DFT results

| Compound | Space group | Case | Theory | Remark | Cell volume per atom [Å^3/atom] | measured |
|---|---|---|---|---|---|---|
| Zn2TiSiO6 | R3, No. 146 | - | PBEsol | - | 9.3 | - |
| CaHBO3 | P2_1/c, No. 14 | +1% (001) biaxial strain | MACE-MPA-0 (machine-learned potential) | - | 11.1 | unstrained CaHBO3 (P21/c): volume = 10.61 Å³/atom (diffraction) |
| Sc5InN6 | P2/m, No. 10 | +2% axial strain in the [010] direction | MACE-MPA-0 (machine-learned potential) | - | 11.8 | - |
| Hf3Ti2MoN6 | Pm, No. 6 | -0.8% (010) biaxial strain | MACE-MPA-0 (machine-learned potential) | - | 10.7 | - |
| CuZr | Cm, No. 8 | -0.5% (001) biaxial strain | EAM (force field) | doubtful: it relaxed to a cell whose proportions differ from the given one's by over 8% | 18.1 | - |
| ordered Cd0.5Mg0.5Te | P3m1, No. 156 | +0.8% (0001) biaxial strain | PBE+D3(BJ) | - | 33.9 | - |
| Ga5NP2As2 | R3m, No. 160 | - | r2SCAN | - | 19.4 | - |
| SrFe2P4O14 | P-1 | - | MACE-MPA-0 (machine-learned potential) | not the ground state | 12.9 | volume = 12.15 Å³/atom (298 K, diffraction) |
| CoVSe4 | Cmmm, No. 65 | - | LDA | - | 18.1 | - |
| InAlSn4C2 | P-6m2, No. 187 | - | SevenNet-0 (machine-learned potential) | - | 21.4 | - |
| ThRu3Si2 | P6/mmm, No. 191 | - | PBEsol | - | 16.1 | - |
| Y2FeAl3 | R-3m, No. 166 | - | r2SCAN+rVV10 | - | 19.3 | - |
| WZ InP | - | - | optB88-vdW | - | 26.4 | InP (F-43m): volume = 25.03 Å³/atom (diffraction) |
| δ2-MoN | - | -0.5% (0001) biaxial strain | SevenNet-l3i5 (machine-learned potential) | - | 10.1 | unstrained MoN (P63mc): volume = 10.01 Å³/atom (diffraction) |
| K2ClBr | R-3m | +1.5% biaxial strain in the (0001) plane | PBEsol | - | 32.8 | - |
| Ta2W2Se5Te3 | P3m1, No. 156 | - | rev-vdW-DF2 | - | 23.1 | - |
| Pt2NiAg2Cu7 | Pmmm, No. 47 | at p = 16 GPa | MACE-MPA-0 (machine-learned potential) | - | 12.4 | - |
| orthorhombic MgGeN2 | Pna2_1, No. 33 | +0.75% (001) biaxial strain | PBEsol | - | 11.9 | - |
| MnTa2Fe | P4/mmm, No. 123 | - | SevenNet-l3i5 (machine-learned potential) | - | 14.1 | - |
| ordered MgSe0.8Te0.2 | I-4m2, No. 119 | - | PET-OMAD-S (machine-learned potential) | - | 27.5 | - |
| K3LaI6 | Fm-3m, No. 225 | - | PBEsol | - | 51.7 | - |
| cuprite Cu2O | - | +0.8% (001) biaxial strain | rigid-ion Morse (force field) | - | 13.0 | unstrained Cu2O (Pn-3m): volume = 12.96 Å³/atom (diffraction) |
| MoSSe | P-6m2, No. 187 | - | PET-MAD-S 1.6+D3(BJ) (machine-learned potential) | - | 19.1 | - |
| HfMoPt8 | P-1, No. 2 | +2.4% axial strain in the [001] direction | PET-MAD-S 1.6 (machine-learned potential) | - | 15.8 | - |